Simulation summary

Crystal; Space group; System; lab value; Method; Remark; V/N [Å^3/atom]
half-Heusler ScNiSb; -; -2.4% [001] uniaxial strain; -; PET-OMat-S+D3(BJ) (machine-learned potential); -; 18.0
Ta2VN3; P-6; -; -; MACE-MPA-0 (machine-learned potential); -; 10.5
gamma-silver monoiodide; -; -; volume 34.31 Å³/atom (diffraction); GFN1-xTB (tight binding); -; 36.0
GaAl2As3; I-4m2; -; -; r²SCAN; -; 22.8
AgMo; P4/nmm; -; -; PET-OMAD-S (machine-learned potential); -; 16.2
CdPb2S2Se; I4/mmm; -; -; PET-OMAD-S (machine-learned potential); -; 24.6
BaAgAs; P6_3/mmc; -; volume 27.32 Å³/atom (diffraction); GGA-PBEsol; -; 26.7
SiC; P3m1; -0.75% biaxial strain in the (0001) plane; unstrained SiC (24-layer polytype, R3m): volume 10.37 Å³/atom (diffraction); GGA-PBE; -; 10.8
orthorhombic silicon(IV) sulfide; -; biaxially strained by -2.4% in the (100) plane; unstrained SiS2 (Ibam): volume 24.96 Å³/atom (diffraction); DFT-LDA; -; 21.8
CdMg2S3; I-4m2; -; -; GGA-PBEsol; -; 23.3
MoAu3; Fm-3m; -; -; EAM (force field); not the ground state; 17.2
cubic gallium monoarsenide; -; +1.2% [110] uniaxial strain; unstrained GaAs (F-43m): volume 22.59 Å³/atom (diffraction); r²SCAN; -; 22.9
GaAl3As4; P-4m2; -; -; DFT-LDA; -; 22.4
InGaO2; R-3m; -; -; PET-OMat-S (machine-learned potential); -; 13.3
SnIn2; Fm-3m; -; -; DFT-LDA; -; 29.2
Mg2Si; Fm-3m; -; volume 21.34 Å³/atom (diffraction); r²SCAN; -; 21.1
rock-salt columbium carbide; -; 10 GPa; NbC (Fm-3m) at ambient pressure: volume 11.16 Å³/atom (diffraction); MEAM (force field); -; 11.5
LaRhGa3; I4mm; -; -; r²SCAN; -; 19.8
zinc-blende ZnS; F-43m; biaxially strained by -2% in the (001) plane; unstrained ZnS (F-43m): volume 19.09 Å³/atom (diffraction); PET-OMAD-S (machine-learned potential); -; 18.9
B2 AuZn; -; -; volume 15.58 Å³/atom (diffraction); DFT-LDA; -; 14.9
silver hydrogen difluoride (AgHF2); R-3m; -; -; GGA-PBE; -; 15.0
body-centered cubic molybdenum; -; -; volume 15.58 Å³/atom (diffraction); r²SCAN; -; 15.6
2H delafossite copper indium oxide; -; 8 GPa; CuInO2 (R-3m) at ambient pressure: volume 13.60 Å³/atom (diffraction); PET-MAD-S 1.6+D3(BJ) (machine-learned potential); -; 12.8
rock-salt rubidium hydride; -; -; volume 27.50 Å³/atom (diffraction); GGA-PBE; -; 27.7